Calculations on Ag4Zn2Si2Se3S5 (space group P1) (uniaxial strain ∥ [100]: +1.5%) with r²SCAN yield a longest distance from Ag to its first shell of neighbours of 2.760 Å and a mean transverse strain of -0.502 %.
Calculations on CsRb3H4Po4 (space group Imm2) with GGA-PBEsol yield a calculated band gap of 0.00 eV.
Calculations on MgGaAlSe2Te2 (space group C2) with r²SCAN (remark: without LO-TO splitting) yield a highest zone-center phonon of 354 cm-1.
Calculations on NbTa2Mo6 (space group P-31m) with LAK yield a density of states within about 0.2 eV of the Fermi level of 0.501 states/eV per atom.
With AM05, we obtain for AgZn2InSe4 (space group I-42m) a hole mass (harmonic mean over directions) of 0.146 m_e.
With GGA-PBEsol, we obtain for BNbO4 (space group F-43m) (under biaxial strain of +2% in the (001) plane) a volume of 18.5 Å³/atom. Measurements on unstrained BNbO4 (I41/amd) find a volume of 8.81 Å³/atom (diffraction).
With HSE06+D3(BJ), we obtain for TiSTe (space group R-3m) a bulk modulus of 43 GPa.
With SOGGA, we obtain for SrCaCdAsP (space group Cmc21) a volume of 24.7 Å³/atom.